First-principles data

compound	space group	case	functional	remark	result	observed
rutile titania	#136	(100) face, 11.5 Å thick film	GGA-PBE	-	electron affinity χ 5.61 eV	TiO2 (rutile, P42/mnm): electron affinity = 4 eV (single crystal, derived from Au barrier height, assuming effective mass 9 m0, Au Schottky barrier)
LaCo2B2	I4/mmm	(100) surface, 7.1 Å film	vdW-DF2	-	average DOS within approximately ±0.2 eV of the Fermi level 0.711 states/eV per atom	-
beta-Ge3N4	P63/m	(0001) surface, 6.2 Å film	GGA-PBEsol	-	average distance from each atom to its closest neighbor 1.783 Å; separation of the film's two opposite outermost atomic planes 5.259 Å; shortest interatomic distance 1.732 Å	-
GaAlP2	P3m1	(11-20) surface, 3.8 Å film	DFT-LDA	-	electron affinity χ 4.08 eV	-
sodium hexachloroniobate (NaNbCl₆)	#14	2D sheet, layer count 1	DFT-LDA	-	computed Eg^dir 2.187 eV	-
RuTi	-	(110) film, about 9 Å thick, with Al for the outermost Ti	r²SCAN	-	WF 4.63 eV	-
Mg₂Zn₃O₅	#160	-	MACE-MPA-0 (machine-learned potential)	-	VRH shear modulus G 44.75 GPa; E_Hill 119.9 GPa; elastic stiffness c11 202.3 GPa; elastic stiffness c12 93.26 GPa; elastic stiffness c13 77.33 GPa; elastic stiffness c33 219.6 GPa	-
In₃Ga₂PAs₄	#8	neutral As vacancy defect (next to 3 Ga and 1 In), supercell size: 30 atoms	HSE	doubtful	total magnetic moment per cell 0.497 μB; maximum spin magnetic moment on a single atom 0.078 μB	-
aluminium tantalate (AlTaO₄)	#109	(110) face, 9.2 Å thick film	HSE06@PBE	-	computed Eg^dir 4.975 eV	-
α-lithium antimonide	-	(0001) face, 4.2 Å thick film	PBE0@PBE	-	computed band gap Eg 2.40 eV	Li3Sb (hexagonal, P63/mmc): band gap = 1.0 eV (n-type photocathode)
AgB	#194	-	r²SCAN	-	mean atomic volume 12.9 Å3/atom	-
SnSi₂N₄	#11	B substituting for Si (site 2 of 2), substituted fraction x = 1/8	GGA-PBEsol	doubtful: the moment doesn't fit the electron count, so bands are partly filled on this k-mesh	total magnetic moment per cell 0.626 μB; maximum spin magnetic moment on a single atom 0.123 μB	-
MgTe	Fm-3m	(110) surface, 12.5 Å film	PBE0@PBE	-	IP 5.62 eV	-
SnGe₃Si₈	#8	-	GGA-PBE	-	computed band gap Eg 0.19 eV	-
bismuth(III) telluride (Bi₂Te₃)	#166	-	PET-OMat-S+D3(BJ) (machine-learned potential)	-	mean atomic volume 33.8 Å3/atom	volume = 33.87 Å³/atom (diffraction)
SnSi4C5	R3m	neutral Sn vacancy, 40-atom cell	vdW-DF2	doubtful: the moment doesn't fit the electron count, so bands are partly filled on this k-mesh	total magnetic moment per cell 1.125 μB; maximum spin magnetic moment on a single atom 0.555 μB	-
L12 LaPb3	Pm-3m	-	WC	doubtful: the average over energy may be far from the value at the Fermi level itself, and can even change the other way	average DOS within approximately ±0.4 eV of the Fermi level 0.638 states/eV per atom	-
MgZnO2	R-3m	neutral Zn vacancy, 28-atom cell, from the pure elements	PW91	-	formation enthalpy 5.46 eV	-
selenium (Se)	#55	substitutional Cl, substituted fraction x = 1/32	RPBE	doubtful: it includes the strain energy of another functional's geometry	substitution energy E_sub -0.13 eV	-
Ge2SSe	-	P substituting for S in a sheet, under -1.2% of biaxial strain in its plane, 25% P	GGA-PBE	-	separation of the outermost nuclei along the surface normal 2.784 Å; average bond length at the dopant site (3 nearest neighbors) 2.506 Å; change in the in-plane area per atom 0.000 %	-
NbSnS₂Se₂	#6	2D sheet, layer count 1	PBE+D3(BJ)	-	average distance from each atom to its closest neighbor 2.526 Å; separation of the outermost nuclei along the surface normal 3.034 Å; unit-cell edge length a 3.616 Å; unit-cell parameter b 6.634 Å	-
Ba2NaOsO6	Fm-3m	neutral Ba vacancy, 30-atom cell, from the pure elements	MACE-MPA-0 (machine-learned potential)	-	formation enthalpy 6.03 eV	-
HfZrCN	#160	Pb substituting for Zr, doped with 25% lead	GGA-PBEsol	-	average DOS within approximately ±0.4 eV of the Fermi level 0.283 states/eV per atom	-
AlBN₂	-	2D sheet	PET-OMat-S (machine-learned potential)	-	ω_max(Γ) of the simulation cell 1257 cm^-1	-